Computed values

According to PBEsol, a gold-for-zinc substitution (Au_Zn) in ilmenite-type ZnTiO3 (1-in-8 replacement) has a total spin moment m_s of the cell of 1 μ_B and a largest local spin magnetic moment μ_spin of 0.434 μ_B.
At the HSE06 level, La substituting for Sr (4-fold site) in Sr5Ag3 (Fmmm) (1 in 20) shows a N(E) within ~0.4 eV of E_F of 0.630 states/eV per atom.
According to SOGGA, the (100) surface of PtPb2 (I4/mcm) (13.9 Å film) (remark: doubtful: it includes the strain energy of another functional's geometry) has a surface formation energy of 0.6 J/m².
According to PET-OMat-S (machine-learned potential), CaCoS2 (Pmmn) has a mean atomic volume of 18 Å3/atom.
According to r2SCAN, Mn2Co3Al (No. 65) has a formation energy per atom of -0.3 eV per atom.
At the PBEsol level, Rh substituting for Sc in rock-salt ScN (Fm-3m) (1 in 27) shows a substitution energy E_sub of 4.6 eV.
According to N12-SX, the (110) surface of CdZnS2 (Pmn21) (3.4 Å film) has an ionization energy of 6.4 eV.
According to r2SCAN, a neutral carbon interstitial (C_i) in Au2Cu2Sn3Bi (No. 156) (32-atom simulation cell) has a N(E) within ~0.4 eV of E_F of 0.379 states/eV per atom.
According to PBEsol, ErCoC (No. 131) has a cell length a of 3.577 Å, a c-axis lattice parameter of 6.687 Å, a theoretical density of 9.245 g/cm^3, a mean nearest-neighbour distance of 2.008 Å and a mean bond length at the C site for 2-fold coordination of 1.789 Å.
At the HSE06 level, the (010) surface of Pb3SnS4 (P21/m) (4.1 Å film) shows a theoretical lowest direct bandgap of 2.331 eV.
According to HSE06, a magnesium-for-aluminum substitution (Mg_Al) (site 2 of 3) in ordered Ga0.25Al0.75N (No. 4) (1-in-12 replacement) (remark: doubtful: a missing or small moment may come from starting with too little spin, or none) has a theoretical maximum gap around the Fermi energy of 4.691 eV and a theoretical energy gap between occupied and unoccupied states of 0.000 eV. Experimentally, Ga0.25Al0.75N (alloy, wurtzite, P63mc) has a band gap of 5.25 eV (film, 300 K, deep-UV photoluminescence).
At the EV93 level, MgV4AlC2(11-20) surface (No. 187) (7.3 Å thick layer) shows an electron work function of 3.3 eV.